DFT results

Ba4AgAu2Bi (R-3m) was studied in DFT-PBEsol, where its enthalpy of formation equals -0.62 eV per atom. Al4B2N2As3P (P1) was studied in DFT-HSE06, where its first-shell B bond distance (max.) equals 1.550 Å. Within DFT-r2SCAN, MgHgZn2TeSe3 (Cm) (-1.5% biaxial strain in the (001) plane) is found to have a V/N of 26.3 Å³ per atom. MoPtAgAl (F-43m) was studied in PBEsol+SOC, where its magnetization M equals 0.26 μB per atom. Lu2Br5 (P2_1/m) (+1.5% uniaxial strain along [010]) was studied in rev-vdW-DF2, where its calculated energy gap equals 0.00 eV. Within r2SCAN+D3(BJ), chlorogermane (Cmc2_1) (at 2 GPa) is found to have a V/N of 13.7 Å³ per atom. Measurements on unstrained Ni3Al (cubic Cu3Au type (L1_2), Pm-3m) find an ordered moment of 0.075 μB (for Ni, magnetisation). gamma′-trinickel aluminide (+1% biaxial strain in the (001) plane) was studied in DFT-PBEsol, where its density of states within about 0.2 eV of the Fermi energy equals 0.906 states/eV per atom, its average band velocity magnitude at EF equals 2.365 10⁵ m/s, its spin polarisation in the vicinity of the Fermi level equals -37.94 %, its largest on-site spin moment equals 0.258 μB, its strain energy Es equals 1.516 meV per atom and its mean biaxial stress (tension positive) equals 2.082 GPa. Within HSE06+D3(BJ), C10H10Cl4N2Pt (C2/m) (at 3 GPa) (remark: without LO-TO splitting) is found to have a highest optical phonon frequency at Γ of 3300 cm⁻¹. UCu2Si2 (I4/mmm) was studied in DFT-PBEsol, where its enthalpy of formation equals -0.30 eV per atom. Within DFT-PBEsol, calcium iodide (Pnma) is found to have a bulk elastic modulus of 12 GPa. L12 PuAl3 (+1.5% biaxial strain in the (001) plane) was studied in DFT-PBEsol, where its density of states within about 0.4 eV of the Fermi energy equals 1.103 states/eV per atom, its strain energy Es equals 4.729 meV per atom and its mean biaxial stress (tension positive) equals 2.554 GPa. Experiment gives C10H8Cl2CuI2N2 (P-1) a volume of 13.66 Å³/atom (120 K, diffraction). C10H8Cl2CuI2N2 (P-1) was studied in r2SCAN+D3(BJ), where its V/N equals 13.4 Å³ per atom. Cs3Hg3P2 (R-3m) was studied in mTASK, where its density of states within about 0.2 eV of the Fermi energy equals 0.899 states/eV per atom. Within MACE-MPA-0 (machine-learned potential), Cu2InO4 (I41/a) (remark: without LO-TO splitting) is found to have a highest optical phonon frequency at Γ of 553 cm⁻¹. HgSe2 (Fm-3m) (on the lattice of ZnSe2) was studied in HSEsol, where its calculated energy gap equals 0.00 eV. Within DFT-PBEsol, In2AlPAs2 (Pm) is found to have an electron effective mass m* of 0.04 m0.